Calculated properties

Task: estimate the DFT (PBEsol) result for double perovskite Cs2NaInF6.
Answer: V/N 17.5 Å³/atom
When it is measured, the volume is 17.65 Å³/atom (diffraction).

Q: What does PET-OMat-S (machine-learned potential) give for W3GeSi5 (space group No. 8)?
A: The V/N is 14.0 Å³/atom.

Q: What does DFT (PBEsol) give for Ni3Cu3Sn2 (space group No. 166) (at 7.5 GPa)?
A: The V/N is 12.5 Å³/atom.

Task: estimate the r²SCAN+D3(BJ) result for BiScSb2Te6 (space group No. 160).
Answer: V/N 32.6 Å³/atom

Task: estimate the PET-MAD-S 1.6 (machine-learned potential) result for Cs2TlGaI3F3 (space group R3m).
Answer: V/N 34.8 Å³/atom

Q: What does DFT (PBE) give for Ni4ZnO5 (space group No. 71)?
A: The V/N is 9.6 Å³/atom.

Q: What does WC give for NbMoCN (space group No. 160) ((0001) biaxial strain, ε = -2%)?
A: The V/N is 10.5 Å³/atom.

Q: What does DFT (PBEsol) give for MgLa6Al (space group No. 123)?
A: The V/N is 30.3 Å³/atom.

Task: estimate the MACE-MPA-0 (machine-learned potential) result for Sc2MoN2O2 (space group No. 187).
Answer: V/N 12.6 Å³/atom

Q: What does DFT (PBEsol) give for R-Nb2O5 (+2% [100] uniaxial strain)?
A: The V/N is 14.0 Å³/atom.
Experimentally, unstrained Nb2O5 (C2/m) has a volume of 14.64 Å³/atom (diffraction).

Task: estimate the DFT (PBEsol) result for NaAg3I4 (space group No. 215).
Answer: V/N 35.9 Å³/atom

Q: What does DFT (PBEsol) give for Ca3HfTiO7 (space group No. 107)?
A: The V/N is 12.9 Å³/atom.

Q: What does DFT (PBEsol) give for CaCu5-type SrCu5 ((0001) biaxial strain, ε = -2%)?
A: The V/N is 15.0 Å³/atom.
In experiments on unstrained SrCu5 (P6/mmm), the volume is 16.21 Å³/atom (diffraction).

Q: What does MACE-MPA-0 (machine-learned potential) give for CuZr (space group Cm) (+0.8% uniaxial strain along [100])?
A: The V/N is 17.8 Å³/atom.

Q: What does MACE-MPA-0 (machine-learned potential) give for Nb6CN2 (space group No. 163)?
A: The V/N is 13.9 Å³/atom.

Task: estimate the DFT (LDA) result for KLaTi2O6 (space group No. 123).
Answer: V/N 11.5 Å³/atom